{"compound": "CdSe", "space_group": "P3121", "method": "PBEsol", "remark": "doubtful: the cell may not be fully relaxed", "average nearest-neighbour interatomic distance [Å]": 2.657, "cell length a [Å]": 4.212}
{"compound": "tetradymite (Bi2STe2)", "space_group": "R-3m", "system": "+2.25% shear, axes [1-100] and [0001]", "method": "evGW0@r2SCAN", "calculated minimum direct energy gap [eV]": 0.737, "experiment": "unstrained Bi2STe2 (R-3m): band gap = 0.22 eV (polycrystal, from the Seebeck coefficient against temperature)"}
{"compound": "stannite Cu2HgSiTe4", "space_group": "I-42m", "method": "OFR2", "calculated energy gap [eV]": 0.2}
{"compound": "tetragonal AlBa4Mg", "space_group": "P4/mmm", "method": "WC+SOC", "D(E) averaged from about 0.2 eV below to about 0.2 eV above EF [states/eV per atom]": 0.857}
{"compound": "tetragonal Mo2NbV", "space_group": "P4/mmm", "method": "PBEsol", "Debye temperature from elastic constants [K]": 408.9}
{"compound": "rhombohedral Al5InP6", "space_group": "R3", "method": "r2SCAN", "formation energy per atom [eV per atom]": -0.7}
{"compound": "HgCN2", "space_group": "P21/c", "system": "-3% biaxial strain in the (010) plane", "method": "HSE06", "calculated energy gap [eV]": 3.1}
{"compound": "rhombohedral boron subphosphide", "space_group": "R-3m", "system": "under 15 GPa pressure", "method": "PBEsol", "calculated energy gap [eV]": 2.4, "experiment": "B6P (R-3m) at ambient pressure: band gap = 3.35 eV"}
{"compound": "stishovite (silicon dioxide)", "space_group": "P42/mnm", "system": "uniaxially strained by -3% along [100]", "method": "PBEsol", "remark": "without LO-TO splitting", "highest optical phonon frequency at Γ [1/cm]": 943, "experiment": "unstrained SiO2 (rutile (stishovite), P42/mnm): highest zone-centre phonon = 967 cm⁻¹ (Raman scattering)"}
{"compound": "tetragonal AgHgNaSiTe4", "space_group": "I-4", "method": "HISS", "conduction-band effective mass [mₑ]": 0.15}
{"compound": "orthorhombic Al2In2NP3", "space_group": "Pmm2", "system": "uniaxially strained by +3% along [010]", "method": "PET-OMAD-S (machine-learned potential)", "volume [A^3/atom]": 20}
{"compound": "MgHfIrIn", "space_group": "F-43m", "method": "PBEsol", "min. optical phonon freq. at Γ (imag. as negative) [1/cm]": 77.10}
{"compound": "rhombohedral As2CCa", "space_group": "R-3m", "method": "LDA", "remark": "without LO-TO splitting", "highest optical phonon frequency at Γ [1/cm]": 1122}
{"compound": "PbZrO3", "space_group": "P21/m", "system": "at 12 GPa", "method": "PBEsol", "min. optical phonon freq. at Γ (imag. as negative) [1/cm]": 61.46, "average ε∞": 6.777, "directionally averaged long-wavelength refractive index": 2.603, "experiment": "PbZrO3 (Pbam) at ambient pressure: electronic permittivity = 4.8, refractive index = 2.16 (at 589 nm, least principal value)"}
{"compound": "MgV2O6", "space_group": "C2/m", "system": "at 8 GPa", "method": "PBEsol", "remark": "without LO-TO splitting", "highest optical phonon frequency at Γ [1/cm]": 934, "experiment": "MgV2O6 (C2/m) at ambient pressure: highest zone-centre phonon = 925 cm⁻¹ (powder, Raman)"}
{"compound": "Zn2Si", "space_group": "Fm-3m", "system": "-2% biaxial strain in the (001) plane", "method": "PBEsol", "remark": "without LO-TO splitting", "highest optical phonon frequency at Γ [1/cm]": 266}
{"compound": "tetragonal Cd4MgO5", "space_group": "I4/m", "system": "+2% (100) biaxial strain, out-of-plane dimension fixed", "method": "r2SCAN", "remark": "without LO-TO splitting", "highest optical phonon frequency at Γ [1/cm]": 426}
{"compound": "trigonal MoSe3TeZr", "space_group": "P3m1", "method": "LDA", "D(E) averaged from about 0.2 eV below to about 0.2 eV above EF [states/eV per atom]": 0.352}
{"compound": "cubic Hf2IrMn", "space_group": "Fm-3m", "method": "HSE06", "calculated energy gap [eV]": 0.0}
{"compound": "cubic CsKS", "space_group": "F-43m", "method": "mBEEF", "harmonic mean of the directional hole effective masses [mₑ]": 2.837}
{"compound": "rock-salt ScN", "space_group": "Fm-3m", "system": "+4.5% uniaxial strain along [111], other dimensions held", "method": "r2SCAN", "min. optical phonon freq. at Γ (imag. as negative) [1/cm]": 253.1}
{"compound": "PbCdSnS3", "space_group": "P3m1", "method": "PBEsol", "volume [A^3/atom]": 23}
{"compound": "trigonal CaNi4O6S2", "space_group": "P-3m1", "method": "PBEsol", "formation energy per atom [eV per atom]": -1.0}
{"compound": "rhombohedral CIN", "space_group": "R3m", "method": "r2SCAN+D3(BJ)", "remark": "without LO-TO splitting", "highest optical phonon frequency at Γ [1/cm]": 2220, "experiment": "highest zone-centre phonon = 2172 cm⁻¹ (78 K, Raman)"}
{"compound": "hexagonal PTaZr", "space_group": "P-62m", "method": "rMS-RPBEl", "D(E) averaged from about 0.2 eV below to about 0.2 eV above EF [states/eV per atom]": 0.853}
{"compound": "HfZrV2Ge2", "space_group": "I4mm", "method": "r2SCAN", "formation energy per atom [eV per atom]": -0.7}
{"compound": "tetragonal AgBaGe2Zn", "space_group": "I-4m2", "method": "PBEsol", "min. optical phonon freq. at Γ (imag. as negative) [1/cm]": 43.83, "ρab (phonon-limited, 300 K) [micro-ohm cm]": 25.10, "phonon-limited resistivity along the c axis at room temperature [micro-ohm cm]": 26.09, "λep": 0.493, "electron mean free path at room temperature [nm]": 8.146}
{"compound": "tetragonal MgSc2Zn", "space_group": "P4mm", "method": "MACE-MPA-0 (machine-learned potential)", "volume [A^3/atom]": 21}
{"compound": "K2SnZn2Te4", "space_group": "C2/m", "method": "PBEsol", "bulk modulus [GPa]": 23}
{"compound": "orthorhombic CuInSSe", "space_group": "I212121", "system": "-2.25% axial strain along [001] at fixed cross-section", "method": "B3PW91", "calculated energy gap [eV]": 1.3, "experiment": "unstrained CuInSSe (I-42d): band gap = 1.25 eV (powder, diffuse reflectance)"}
{"compound": "rhombohedral AlBiFeLaO6", "space_group": "R3", "method": "WC", "remark": "not the ground state", "maximum local spin moment [μ_B]": 3.775}
{"compound": "monoclinic Al2Ga2InN5", "space_group": "Cm", "method": "WC", "remark": "doubtful: it includes the strain energy of another functional's geometry", "formation energy per atom [eV per atom]": -1.0}